Computed values

PbCdSn2S4 (space group Pm) by HISS -> calculated minimum direct band gap 0.757 eV, hole conductivity effective mass (directional harmonic mean) 0.242 m₀
Hf2ZrSn2S10 (space group Cm), ultrathin sheet, 2 layers thick by HSE06+D3(BJ) -> calculated minimum direct band gap 2.010 eV, hole conductivity effective mass (directional harmonic mean) 0.423 m₀
K3In2Br5 (space group I4/mmm), (110) surface, 6.5 Å film by HSE06 -> calculated minimum direct band gap 3.623 eV
WSSe (space group Pnma), ultrathin sheet, 3 layers thick by rMS-RPBEl -> calculated minimum direct band gap 1.627 eV; vs measured: WSSe (alloy, P63/mmc): optical gap 1.77 eV (1 layer, micro-photoluminescence peak)
K2HgGeSe4 (space group I-42m) by HSE06 -> calculated minimum direct band gap 2.605 eV
Mg2Zn3SSe4 (space group Cm) by HSE06 -> calculated minimum direct band gap 2.865 eV
SnSiO4 (space group Cmmm), (010) surface, 6.4 Å film by HSE06@PBE -> calculated minimum direct band gap 3.499 eV
Hf2Sn3S9Se (space group Cm), ultrathin sheet, 1-layer slab by HSEsol -> calculated minimum direct band gap 2.130 eV
Mg2Cd2S3Te (space group R3m), (11-20) surface, 8.4 Å film by HSE06 -> calculated minimum direct band gap 2.611 eV
CdZnS2 (space group Pna21), (010) surface, 11.9 Å film by HSE06 -> calculated minimum direct band gap 3.060 eV
CsO (space group Cmce), (110) surface, 15.9 Å film by HSE06 -> calculated minimum direct band gap 1.974 eV
YInGaN3, (100) thin film, ≈11-Å-thick layer with the outermost N substituted by P, indices in the ordered crystal's lattice basis by HSE06 -> calculated minimum direct band gap 1.267 eV
TaTcIrAl (space group F-43m) by HSE06 (remark: doubtful) -> calculated minimum direct band gap 1.032 eV
CdHg3Se2Te2 (space group R3m), (11-20) surface, 11.2 Å film by HSE12 -> calculated minimum direct band gap 1.395 eV
(100) tetragonal germanium dioxide surface, 11.1 Å slab by HSE06@PBE -> calculated minimum direct band gap 3.911 eV; vs measured: bulk GeO2 (rutile, P42/mnm): band gap 4.68 eV (10 K, optical absorption)
YSc4AlN6 (space group C2/m), (100) surface, 14.2 Å film by r2SCAN+D3(BJ) (remark: doubtful: the cell's symmetry or starting geometry may have kept it from a lower structure) -> calculated minimum direct band gap 0.262 eV
α-TeO2 (space group P41212), (100) surface, 7.3 Å film by HSE03 -> calculated minimum direct band gap 4.036 eV; vs measured: bulk TeO2 (alpha-TeO2 (paratellurite), P41212): smallest direct gap 3.79 eV (powder, diffuse reflectance spectroscopy)
(110) InGa2Sb3 surface (space group Cmc21), 13.0 Å slab by HSE06 -> calculated minimum direct band gap 1.307 eV
Li2SeI6 (space group R-3), ultrathin sheet, 1-layer slab by rVV10 -> calculated minimum direct band gap 1.501 eV
RbAg2Cl3, (010) film, about 8 Å thick (on the ordered crystal's own axes) by HSE06 -> calculated minimum direct band gap 3.583 eV
(010) NbCoP surface (space group Pnma), 7.1 Å slab by HSE06 (remark: doubtful: the gap is so narrow that the bands may be crossed or inverted) -> calculated minimum direct band gap 0.134 eV
SrCaSn (space group F-43m), (110) surface, 8.2 Å film by TASK -> calculated minimum direct band gap 1.171 eV
Hf2ZrSiC4 (space group P3m1), (11-20) surface, 8.7 Å film by HSE06 -> calculated minimum direct band gap 1.556 eV
AgZn2BO4 (space group I-42m), (100) surface, 11.8 Å film by HSE06 -> calculated minimum direct band gap 2.137 eV
PbAt2 (space group R-3m), ultrathin sheet, 2 layers thick by r2SCAN+rVV10 -> calculated minimum direct band gap 2.266 eV
ZnAs2 (space group P21/c), (001) surface, 3.9 Å film by HSE12 -> calculated minimum direct band gap 1.312 eV; vs measured: bulk ZnAs2 (P21/c): band gap 0.92 eV
Cs2NaScH6 (space group Fm-3m) by HSE06 -> calculated minimum direct band gap 4.231 eV
Hg2Zn3S2Te3 (space group Imm2), (010) surface, 6.4 Å film by PBEsol -> calculated minimum direct band gap 0.462 eV
RbSr2BiO5 (space group Immm) by HSE06 -> calculated minimum direct band gap 3.026 eV
AuBiO2, (001) thin film, ≈12-Å-thick layer with the outermost Bi substituted by Sb, indices in the ordered crystal's lattice basis by HISS -> calculated minimum direct band gap 3.027 eV
Ga4BAs3Sb2 (space group R3m), (11-20) surface, 4.0 Å film by PBEsol -> calculated minimum direct band gap 1.484 eV
tellurium (space group P212121) by HSE06 -> calculated minimum direct band gap 1.162 eV; vs measured: Te (P3121): band gap 0.34 eV (300 K)